{"compound": "BiSc3Se2Te2S2", "system": "sheet", "method": "PBEsol0", "computed VBM–CBM gap [eV]": 2.11}
{"compound": "zinc-blende AlP", "space_group": "F-43m", "method": "r2SCAN+D3(BJ)", "computed VBM–CBM gap [eV]": 1.92, "expt.": "band gap 2.45 eV (300 K)"}
{"compound": "rhombohedral moly disulfide", "method": "HSE06@PBE", "computed VBM–CBM gap [eV]": 1.25}
{"compound": "Sb₂SeTe₂", "space_group": "R3m", "system": "two-dimensional (2D) nanosheet, 2 monolayers", "method": "hybrid DFT (HSE06)", "computed VBM–CBM gap [eV]": 0.62, "expt.": "bulk Sb2SeTe2 (R-3m): band gap 0.34 eV (296 K, optical transmission)"}
{"compound": "MgO (magnesium monoxide)", "system": "(110) face, 10.5 Å thick film", "method": "DFT (PBE)", "computed VBM–CBM gap [eV]": 2.03, "expt.": "bulk MgO (rock salt, Fm-3m): band gap 7.83 eV"}
{"compound": "CdGeAs₂ (cadmium germanium diarsenide)", "system": "(110)-oriented slab, about 8 Å thick, orientation given in the ordered crystal's axes, with bismuth in place of the outermost arsenic", "method": "DFT (PBEsol)", "computed VBM–CBM gap [eV]": 0.33}
{"compound": "H₄CdZnO₄", "space_group": "P2/m", "system": "two-dimensional (2D) nanosheet, 1 layer thick", "method": "HSE06@PBE", "computed VBM–CBM gap [eV]": 3.97}
{"compound": "In₃Ga₃AlBN₈", "space_group": "Cm", "method": "HSE03", "computed VBM–CBM gap [eV]": 1.49}
{"compound": "(100) tetragonal hafnium(IV) oxide surface", "system": "5.4 Å thick film", "method": "WC", "computed VBM–CBM gap [eV]": 2.62, "expt.": "bulk HfO2 (phase not stated): band gap 5.55 eV"}
{"compound": "MnZnOTe", "space_group": "P3m1", "system": "(11-20) surface, 3.9 Å film", "method": "DFT (PBE)", "computed VBM–CBM gap [eV]": 0.92}
{"compound": "(112̄0) InGaS₃ surface", "space_group": "R3c", "system": "6.4 Å thick film", "method": "HSE06@PBE", "computed VBM–CBM gap [eV]": 2.13, "expt.": "bulk InGaS3 (P61): band gap 2.73 eV (imaging spectroscopic ellipsometry)"}
{"compound": "SeS₂ (selenium disulphide)", "space_group": "C2", "method": "hybrid DFT (HSE06)", "computed VBM–CBM gap [eV]": 2.25}
{"compound": "ordered Sb₂Se₁.₅Te₁.₅", "space_group": "Cm", "method": "HSE06@PBE", "remark": "doubtful: a single step from semilocal orbitals may not be sound here", "computed VBM–CBM gap [eV]": 0.20, "expt.": "Sb2Se1.5Te1.5 (alloy): optical gap 0.09 eV (optical properties)"}
{"compound": "Na₆ZnSe₂S₂", "space_group": "Cmc2₁", "method": "HSE06@PBE", "computed VBM–CBM gap [eV]": 2.83}
{"compound": "Ca₃SnH₂", "space_group": "Cmcm", "method": "DFT (PBEsol)", "remark": "doubtful: the gap is so narrow that the bands may be crossed or inverted", "computed VBM–CBM gap [eV]": 0.08}
{"compound": "PbSnNF", "space_group": "Pmm2", "system": "two-dimensional (2D) nanosheet, 3 monolayers", "method": "DFT-LDA", "computed VBM–CBM gap [eV]": 0.00}